Al1 Ga2 Hg1 Y1 (F222) was studied in PET-OMat-S (machine-learned potential), where its cell volume per atom equals 20.6 Å^3/atom. Ge1 Mn1 Zn1 (I4/mmm) was studied in MACE-MPA-0 (machine-learned potential), where its cell volume per atom equals 14.8 Å^3/atom. Within optPBE-vdW, Au2 Ca1 Ga2 Sr1 (P-3m1) is found to have a cell volume per atom of 23.8 Å^3/atom. Ag2B2SeTe3 (C2) was studied in HSE, where its cell volume per atom equals 22.8 Å^3/atom. Within GFN1-xTB (tight binding), As2 Bi1 Ga4 P1 (I-4) ((110) in-plane biaxial strain of +0.8%) is found to have a cell volume per atom of 26.9 Å^3/atom. Al1 In2 Mg2 Rh1 (C2/m) was studied in r²SCAN, where its cell volume per atom equals 19.5 Å^3/atom. Within MACE-MPA-0 (machine-learned potential), H1 K1 Na1 Sb1 (P3m1) is found to have a cell volume per atom of 29.3 Å^3/atom. Within r²SCAN, Mg1 O5 Sn1 Zn3 (Imm2) is found to have a cell volume per atom of 13.0 Å^3/atom. Within DFT-LDA, In2 Si1 Zr3 (P4/mmm) is found to have a cell volume per atom of 19.4 Å^3/atom. C1 Mo1 Ru1 V1 (P-3m1) was studied in GGA-PBEsol, where its cell volume per atom equals 11.9 Å^3/atom. ordered Cd0.5Hg0.5Te (P3m1) was studied in GGA-PBEsol, where its cell volume per atom equals 34.4 Å^3/atom. Hg2 Mn1 S2 Se2 Zn1 (P1) ((001) in-plane biaxial strain of -1.5%) was studied in GGA-PBEsol, where its cell volume per atom equals 23.4 Å^3/atom. Al1 As3 Ga3 Sb1 (Amm2) was studied in PET-MAD-S 1.6 (machine-learned potential), where its cell volume per atom equals 24.3 Å^3/atom. Sn3NO4F3 (R3) (at 5 GPa) was studied in vdW-DF3-opt2, where its cell volume per atom equals 14.4 Å^3/atom. Cu2 In4 Ni1 (R-3m) was studied in SevenNet-0 (machine-learned potential), where its cell volume per atom equals 19.7 Å^3/atom. Within PET-OMAD-S (machine-learned potential), TiP-type ZrAs (P63/mmc) (at 10 GPa) is found to have a cell volume per atom of 18.5 Å^3/atom. In experiments on ZrAs (P63/mmc) at ambient pressure, the volume is 20.16 Å³/atom (diffraction). Within PET-OMAD-S (machine-learned potential), Au1 Sc1 Se2 (R3m) is found to have a cell volume per atom of 22.7 Å^3/atom. Within HSE, Ir1 Rb1 Se2 (R-3m) is found to have a cell volume per atom of 24.0 Å^3/atom. Within rVV10, InGaBi2S2 (Cm) is found to have a cell volume per atom of 29.3 Å^3/atom. Within GGA-PBEsol, Mg2Zn3Te5 (I-4m2) (-0.75% uniaxial strain along [110]) is found to have a cell volume per atom of 30.0 Å^3/atom. Cs3Au2Br (Immm) was studied in HSE, where its cell volume per atom equals 51.1 Å^3/atom. Within HISS, TbTlSe2 (R-3m) is found to have a cell volume per atom of 29.4 Å^3/atom. Cl4 Na1 O1 V1 (C2) was studied in rVV10, where its cell volume per atom equals 21.1 Å^3/atom. LaYCu2Se4 (P-3m1) was studied in r2SCAN+D3(BJ), where its cell volume per atom equals 30.7 Å^3/atom.